Calculated properties

Compound & Symmetry & Case & Method & Remark & top zone-centre optical mode [cm^-1] & observed \\
\hline
Ga2Al4P3As3 & P3m1 & - & r2SCAN & without LO-TO splitting & 462 & - \\
CeCu2Si2 & I4/mmm & at 12 GPa & PBEsol & without LO-TO splitting & 497 & - \\
Hg3Zn5S7Se & P3m1 & - & Stillinger-Weber (force field) & without LO-TO splitting & 454 & - \\
Ba2LaAu & Pmmn & - & PET-OMat-S (machine-learned potential) & without LO-TO splitting & 109 & - \\
K2MnBr4 & I4/mmm & - & MACE-MPA-0 (machine-learned potential) & not the ground state; without LO-TO splitting & 124 & - \\
FePt2Pd & Pmmm & - & EAM (force field) & without LO-TO splitting & 215 & - \\
W3Co2Al3 & P-62m & - & EAM (force field) & without LO-TO splitting & 261 & - \\
SrSi2-type barium disilicide & - & -0.75% biaxial strain in the (001) plane & SevenNet-0 (machine-learned potential) & without LO-TO splitting & 264 & BaSi2 (orthorhombic, Pnma): highest zone-centre phonon = 486 cm⁻¹ (film, Raman microscopy) \\
AuNiSn4 & I-4m2 & - & SevenNet-l3i5 (machine-learned potential) & without LO-TO splitting & 198 & - \\
GaScBi2 & Ama2 & - & PET-OMAD-S (machine-learned potential) & without LO-TO splitting & 204 & - \\
Ni3AgCu2Sn2 & R3m & - & MACE-MPA-0 (machine-learned potential) & without LO-TO splitting & 199 & - \\
Co2MnPd & P4/nmm & - & LDA & without LO-TO splitting & 284 & - \\